First-principles data

Calculations on Cu$_{3}$Sn (space group P6$_{3}$/mmc) with r2SCAN+rVV10 yield a G of 49 GPa and an E of 131 GPa. In experiments on Cu3Sn (Pmmn), the shear modulus is 41.69 GPa (293 K, from Young's modulus and Poisson's ratio measured in compression). In experiments on Cu3Sn (phase not stated), the Young's modulus is 133 GPa (296 K).

Calculations on the (010) surface of Nb2H (space group C222) with r2SCAN+rVV10 yield a surface energy of 2.6 J m⁻².

With r2SCAN+U with 0.1 eV on Ti, we obtain for ordered Ba$_{0.25}$Ca$_{0.75}$TiO$_{3}$ (space group P4/mmm) (element: O, u: Ti 0.1) an E$_{f}$(V_O) at the surface of 5.28 eV.

With r2SCAN, we obtain for Mg$_{5}$Zn$_{6}$ (space group P3m1) a compression modulus of 63 GPa.

Calculations on CdAu2SnSe3S (space group Cm) with HSE06 yield a calculated minimum direct energy gap of 1.09 eV.

With HSE06, we obtain for rocksalt SrTe a calculated bandgap of 2.5 eV. In experiments on it, the smallest direct gap is 3.6 eV (optical spectroscopy).

With r2SCAN, we obtain for Sc5Au2Sb (space group I4/mcm) an average vacancy-set energy of 1.73 eV.

Calculations on the (100) surface plane of Er$_{2}$Ni$_{21}$B$_{6}$ (space group Fm-3m) with r2SCAN yield a surface energy of 2.4 J m⁻².

With HSE06, we obtain for AlV$_{3}$O$_{9}$ (space group C2/c) a calculated bandgap of 3.9 eV.

With r2SCAN, we obtain for perovskite YCrO$_{3}$ a heat of formation of -3.2 eV per atom.

Calculations on Sc2GeTe4 (space group C2/m) with G₀W₀@r2SCAN yield a calculated G0W0 band gap of 0.99 eV.

With r2SCAN+rVV10, we obtain for Ge$_{2}$Te$_{3}$ (space group C2/m) an E$_{exf}$ of 14.7 meV/Å², an ionisation energy of a free-standing layer of 5.529 eV, a net sheet magnetisation of a free-standing layer of 0 μB per nm², a calculated ΔE (lowest direct gap − fundamental gap, free-standing 1L) of 0.13 eV and a calculated ΔE$_{g}$ (free-standing 1L − bulk) of 0.65 eV.

Calculations on Th5Cu6 (space group Cmmm) with r2SCAN yield a G of 27 GPa and an E of 72 GPa.

With HSE06, we obtain for Zn16NbSi15O48 (space group P1) a calculated bandgap of 1.7 eV.

With HSE06, we obtain for monoclinic ZnWO$_{4}$ a calculated minimum direct energy gap of 4.56 eV, a mass per unit volume of 7.85 g cm⁻³ and an energy above the convex hull of competing phases of 15 meV per atom. In the lab, it shows a density of 7.872 g/cm³ (sanmartinite (wolframite type), 298 K, X-ray density, X-ray diffraction).

Calculations on the (110) surface plane of In$_{7}$Ga$_{24}$BN$_{32}$ (space group P-43m) with r2SCAN yield a surface energy of 1.7 J m⁻².

Calculations on Ag$_{2}$CuPS$_{4}$ (space group I-4) with r2SCAN yield a compression modulus of 67 GPa.

With r2SCAN, we obtain for the (331) surface of Ni2TaGa (space group Fm-3m) (no spin) an E$_{vac}$ − E$_{F}$ of 4.8 eV.

Calculations on the (010) surface plane of BiSc$_{3}$Te$_{2}$ (space group Cmcm) with r2SCAN+rVV10 yield a surface energy of 0.9 J m⁻².

With RPBE, we obtain for the (001) surface plane of Ca$_{2}$ScPt$_{7}$As$_{3}$ (space group I-4m2) (remark: on the Ca side of (001)) an E$_{a}$(O$_{2}$(g) dissociative adsorption, RPBE) of 0.00 eV.

Calculations on Cu$_{2}$BeGeS$_{4}$ (space group I-4) with HSE06 yield a calculated bandgap of 2.2 eV.

Calculations on SrRh$_{3}$Sb$_{2}$ (space group C2/m) with PBEsol yield a compression modulus of 126 GPa.

With r2SCAN, we obtain for Al5Ge (space group Cmmm) a compression modulus of 85 GPa.

Calculations on NdIrIn$_{2}$ (space group Cmcm) with r2SCAN yield a mass per unit volume of 10.32 g cm⁻³, an energy above the convex hull of competing phases of -9 meV per atom and a total DOS at the Fermi energy of 0.61 per eV per atom.